{"compound": "In2Ta3Cl9", "space_group": "C2/m, #12", "method": "r2SCAN meta-GGA", "mean atomic volume [Å^3/atom]": 26.1}
{"compound": "Zr3Zn3N", "space_group": "Fd-3m, #227", "method": "r2SCAN meta-GGA", "mean atomic volume [Å^3/atom]": 15.7}
{"compound": "Ca4Y2Al7Cr2SiO24", "space_group": "P1", "method": "r2SCAN+U", "mean atomic volume [Å^3/atom]": 10.9}
{"compound": "Ca4Bi3", "space_group": "I-43d, #220", "method": "r2SCAN meta-GGA", "mean atomic volume [Å^3/atom]": 32.1}
{"compound": "MgRhCd", "space_group": "P21/c, #14", "method": "r2SCAN meta-GGA", "mean atomic volume [Å^3/atom]": 16.8}
{"compound": "Mg2VSbO6", "space_group": "R3, #146", "method": "r2SCAN+U", "mean atomic volume [Å^3/atom]": 10.6}
{"compound": "Na3AlAs2", "space_group": "Ibam, #72", "method": "r2SCAN+rVV10", "mean atomic volume [Å^3/atom]": 23.6}
{"compound": "Al5As3Se2S", "space_group": "Pmm2, #25", "method": "HSE06 hybrid DFT", "mean atomic volume [Å^3/atom]": 23.8}
{"compound": "alpha-quartz-type boron orthophosphate", "method": "r2SCAN meta-GGA", "mean atomic volume [Å^3/atom]": 9.6, "experiment": "volume 9.48 Å³/atom (diffraction)"}
{"compound": "Ba2VBr6", "space_group": "P21/c, #14", "method": "r2SCAN+rVV10", "mean atomic volume [Å^3/atom]": 31.4}
{"compound": "FeCo8", "space_group": "I4/mmm, #139", "method": "r2SCAN meta-GGA", "mean atomic volume [Å^3/atom]": 10.9}
{"compound": "pyrochlore Dy2Pt2O7", "method": "HSE06 hybrid DFT", "mean atomic volume [Å^3/atom]": 11.9}
{"compound": "CaAl2O4 (calcium monoaluminate)", "space_group": "P21, #4", "method": "HSEsol", "mean atomic volume [Å^3/atom]": 12.5, "experiment": "CaAl2O4 (P21/c): volume 12.73 Å³/atom (diffraction)"}
{"compound": "Sb2OSe2", "space_group": "C2/m, #12", "method": "r2SCAN+rVV10", "mean atomic volume [Å^3/atom]": 23.9}
{"compound": "Y2In2Te", "space_group": "R-3m, #166", "method": "r2SCAN meta-GGA", "mean atomic volume [Å^3/atom]": 30.7}
{"compound": "purple bronze TlMo6O17", "method": "r2SCAN meta-GGA", "mean atomic volume [Å^3/atom]": 15.6}